Simulation summary

At the hybrid DFT (HSE06) level, Hf2In [P63/mmc] shows a bulk modulus of 112 GPa. According to PBEsol+DMFT, ilmenite-type NaNbO3 [R-3] has a long-time d-shell moment in the paramagnet (maximum over sites) of 0.000 μ_B and a largest instantaneous d-electron local moment of 1.362 μ_B. At the MS2 level, AlMnOs [No. 129] (uniaxial ε_[100] = +2%, ε⊥ = 0) shows a density of states N(E) averaged over approximately EF ± 0.2 eV of 0.752 states/eV per atom. At the OFR2 level, Ca₂MgO₆Te [No. 12] shows a ΔHf of -2.38 eV/atom. Experimentally, unstrained PdSe2 (orthorhombic puckered pentagonal layered, Pbca) has a highest zone-centre phonon of 271.5 cm⁻¹ (300 K, Raman). At the optB88-vdW level, palladium diselenide [No. 14] (-2% isotropic strain within the (001) plane) (remark: without LO-TO splitting) shows a highest phonon wavenumber at q = 0 (without LO–TO splitting) of 238 cm-1. At the DFT (r2SCAN) level, K3Au2Br [P4/mmm] shows a hole effective mass (harmonic mean over directions) of 0.264 m_e. At the DFT (PBEsol) level, V3C2N [Immm] (+1% biaxial strain in the (001) plane) shows a volume per atom of 8.8 Å³/atom. According to hybrid DFT (HSE06), NaSbS [P21/m] has a calculated band gap of 0.18 eV. At the hybrid DFT (HSE06) level, B1 scandium monoselenide (+2% isotropic strain within the (001) plane) shows a density of states N(E) averaged over approximately EF ± 0.2 eV of 0.502 states/eV per atom, an avg. Fermi velocity vF of 8.034 10⁵ m/s, a total energy per atom referenced to zero strain of 11.33 meV atom⁻¹ and a mean in-plane stress σ∥ (positive = tensile) of 4.141 GPa. At the B1WC level, AsAuSr₂ [No. 166] shows a calculated minimum direct band gap of 1.026 eV. According to PET-MAD-S 1.6 (machine-learned potential), Ca3BPO3 [P63/mmc] has a bulk modulus of 72 GPa. According to DFT (PBEsol), Cu₃NbRu₃Ta [No. 99] has a wavenumber of the lowest-lying optical phonon at the Brillouin zone centre (negative if imaginary) of 101.9 cm-1.